DFT results

r2SCANh predicts that cubic barium titanate in Pm-3m, cubic (biaxial ε∥ = +2%, (111) plane) has a calculated smallest direct gap of 2.795 eV. Measurements on unstrained BaTiO3 (Pm-3m) find a band gap of 3.41 eV (thermal gap from high-temperature equilibrium conductivity (above 600 C), conductivity minimum vs PO2).
GLLB-SC predicts that cubic perovskite rubidium lead trichloride in Pm-3m, cubic (at 1 GPa) has a hole mass (harmonic mean over directions) of 0.205 m_e.
DFT (PBE) predicts that NbTiGeSi3 in C2 has a mean distance from the Nb site to its 10 nearest neighbours of 2.733 Å.
r2SCAN+D3(BJ) predicts that ordered ZnSe0.5Te0.5 in P3m1, trigonal has a calculated band gap of 1.1 eV. In the lab, ZnSe0.5Te0.5 (alloy, F-43m) shows a band gap of 2.3 eV.
DFT (PBE) gives yttrium scandate (YScO3) in P3m1, trigonal a density of 4.794 g/cm³, a mean distance to the nearest neighbour of 2.172 Å, a lattice constant a of 3.543 Å, a lattice constant c of 5.795 Å and a mean distance from the Y site to its 7 nearest neighbours of 2.348 Å. Experimentally, YScO3 (perovskite, Pnma) has a density of 4.931 g/cm³ (from unit-cell volume).
DFT (PBEsol) gives ordered GaP0.125As0.75Sb0.125 in Pmm2, orthorhombic (biaxial ε∥ = +1%, (001) plane) an energy relative to the unstrained cell of 1.448 meV/atom and a mean in-plane stress, positive in tension of 1.082 GPa.
PET-MAD-S 1.6 (machine-learned potential) predicts that Si3Ge2Sn in P3m1, trigonal has a shear modulus (Hill average) of 40.08 GPa, a Young's modulus (Hill average) of 100.8 GPa, an elastic constant C11 of 126.7 GPa, an elastic constant C12 of 42.75 GPa, an elastic constant C13 of 34.95 GPa and an elastic constant C33 of 144.0 GPa.
HSE06 hybrid DFT predicts that a sheet of Hf2Zr2S3Se5 has a calculated band gap of 1.3 eV.
revPBE predicts that BaCdSe2 in R-3m, rhombohedral (at 6 GPa) has a calculated band gap of 1.5 eV.
SevenNet-0 (machine-learned potential) gives Nb2SeC in Imm2, orthorhombic (remark: doubtful: it relaxed to a cell whose proportions differ from the given one's by over 8%; without LO-TO splitting) a top optical phonon of 475 cm-1.
WC predicts that hcp Ru in P63/mmc (at 2 GPa) has a density of states within about 0.2 eV of the Fermi level of 0.775 states/eV per atom and a mean Fermi velocity of 6.965 10⁵ m/s.
MACE-MPA-0 (machine-learned potential) predicts that Fe2PtNi in P4mm, tetragonal (remark: without LO-TO splitting) has a top optical phonon of 244 cm-1.
GFN1-xTB (tight binding) predicts that 15R-silicon carbide in R3m, rhombohedral (uniaxial strain ε = +0.5% along [0001]) has a volume of 11 Å³/atom. When unstrained SiC (P3m1) is measured, the volume is 10.33 Å³/atom (diffraction).
SevenNet-l3i5 (machine-learned potential) gives Sc3Zr2N3O4 in Immm, orthorhombic an energy of formation of -2.0 eV/atom.
DFT (PBE) predicts that cadmium indium selenide (CdIn2Se4) in I-42m, tetragonal has a lattice constant a of 5.876 Å, a lattice constant c of 12.12 Å, a density of 5.222 g/cm³, a mean distance to the nearest neighbour of 2.645 Å and a shortest distance from In to another atom of 2.638 Å. Measurements on CdIn2Se4 (P-42m) find a density of 5.54 g/cm³ (direct experimental density, not x-ray).
DFT (PBE) gives AlB2-type niobium diboride (at 5 GPa) a density of states within about 0.2 eV of the Fermi level of 0.336 states/eV per atom, a mean Fermi velocity of 8.275 10⁵ m/s, a Drude plasma energy (mean over directions) of 8.520 eV, a Drude plasma energy (in the basal plane) of 8.413 eV, a Drude plasma energy (along c) of 8.732 eV and a resistivity times mean free path, ρλ (mean over directions) of 5.974 10⁻¹⁶ Ω m².